Pt2SnS2Se4 in C2, two-dimensional (2D) nanosheet, thickness of 2 layers
functional: PBEsol
conduction band minimum below the vacuum level: 4.52 eV

Co6MgSi6 in P6/mmm
functional: LDA
electronic density of states near the Fermi level (within about 0.4 eV): 0.482 states/eV per atom

titanium(IV) oxide(B), (110) facet, 10.7 Å thick film
functional: PBE
conduction band minimum below the vacuum level: 4.54 eV
experiment: TiO2 (phase not stated): electron affinity 4.8 eV (single crystal, (110) face, derived from measured work function minus bulk Fermi level depth, UPS and conductivity)

Ge2PBr in Pmn21, two-dimensional (2D) nanosheet, 1 monolayer
functional: LDA
remark: doubtful: it includes the strain energy of another functional's geometry
ΔEf: -0.25 eV per atom

Bi2Sb4TeSe8, two-dimensional (2D) nanosheet
functional: PBE
remark: doubtful: it includes the strain energy of another functional's geometry
mixing enthalpy ΔH_mix with respect to Bi2Sb4Te9 and Bi2Sb4Se9 in the same 2D structure: 13.12 meV atom⁻¹

(11-20)-oriented thallium indium sulfide-II surface, 7.7 Å thick film
functional: PBE
remark: doubtful: it includes the strain energy of another functional's geometry
surface energy per unit area: 0.16 J/m^2

vanadium(IV) selenide (VSe2) in P-3m1, two-dimensional (2D) nanosheet, 1 monolayer
functional: LDA
remark: not the ground state
electronic density of states near the Fermi level (within about 0.2 eV): 0.849 states/eV per atom
largest atomic spin magnetic moment: 0.001 μB

(11-20)-oriented InNaF4 surface in R-3m, 5.8 Å thick film
functional: LDA
calculated band gap: 4.29 eV

GaMn2Si in Pmn21
functional: PBE
cell length a: 3.854 Å
unit cell dimension b: 5.674 Å
lattice parameter c: 4.810 Å
calculated density: 6.558 g/cc
nearest-neighbor distance averaged over all atoms: 2.422 Å
minimum interatomic distance: 2.403 Å

CuLiO in Cmme, neutral antisite Li on the Cu sublattice (Li_Cu), 24-atom simulation cell
functional: r2SCAN+D3(BJ)
calculated largest spacing between adjacent energy levels near the Fermi level: 1.557 eV
calculated energy separation between the highest filled and lowest empty states: 1.557 eV

PtNi3Si4 in Pm, Ag incorporated on the Ni sublattice (Ag_Ni) (site 2 of 3), on 1 of 12 sublattice sites
functional: r2SCAN
substitution energy E_sub: 2.68 eV

PtTiS2Se2 in P3m1
functional: rev-vdW-DF2
cell length a: 3.556 Å
lattice parameter c: 11.47 Å

PdPtTe2 in R3m, neutral Pd-on-Pt antisite, 28-atom cell, from the pure elements
functional: MACE-MPA-0 (machine-learned potential)
remark: doubtful: it includes the strain energy of another functional's geometry
defect formation energy: 0.13 eV

AlMg4Sb in R-3m, Li incorporated on the Mg sublattice (Li_Mg) (10-fold site), on 1 of 16 sublattice sites
functional: PBEsol
electronic density of states near the Fermi level (within about 0.4 eV): 0.240 states/eV per atom

hafnium(IV) silicate (HfSiO4) in I41/amd, (110) facet, 11.6 Å thick film
functional: LDA
remark: doubtful: it includes the strain energy of another functional's geometry
surface energy per unit area: 1.78 J/m^2

Cd8S4Te3Se in P3m1
functional: PET-OMAD-S (machine-learned potential)
stiffness matrix element C44: 9.65 GPa
highest Gamma-point phonon wavenumber of the calculated cell: 266.7 1/cm
formation energy referenced to the P3m1 phases of Cd2SSe and Cd2STe: 1.644 meV atom⁻¹
polycrystalline Poisson's ratio ν (Hill average): 0.382
aggregate compressional wave velocity VP: 3.493 km s⁻¹
transverse sound velocity vt of the polycrystalline aggregate: 1.529 km s⁻¹

LiSbSe2, two-dimensional (2D) nanosheet, at an in-plane biaxial strain of +1%
functional: PBE+D3
conduction band minimum below the vacuum level: 4.73 eV

SnMg2SiN4 in P21
functional: r2SCAN
ΔEf: -0.90 eV per atom

(100)-oriented Pt2LaSi2 surface in P4/nmm, 4.3 Å thick film
functional: PBE
electronic density of states near the Fermi level (within about 0.2 eV): 0.721 states/eV per atom

hexagonal caesium magnesium chloride in P63/mmc
functional: PBE
cell length a: 7.457 Å
lattice parameter c: 6.273 Å
calculated density: 2.898 g/cc
nearest-neighbor distance averaged over all atoms: 2.764 Å
minimum interatomic distance: 2.522 Å
experiment: a = 7.26, c = 6.18 Å (single crystal, single-crystal X-ray diffraction), density 3.09 g/cm³ (hexagonal, CsNiCl3 type, single crystal, X-ray density)

(11-20)-oriented YCuOS surface in R3m, 11.4 Å thick film
functional: HSEsol
ionisation energy: 4.73 eV

GaN, (110) film, about 8 Å thick, with Al for the outermost Ga
functional: WC
ionisation energy: 5.28 eV

SnGe2SSe2 in P3m1
functional: PET-OMAD-S (machine-learned potential)
compression modulus: 46 GPa

TaSe2, V substituting for Ta in a sheet, 1 in 12
functional: r2SCAN
substitution energy E_sub: -0.32 eV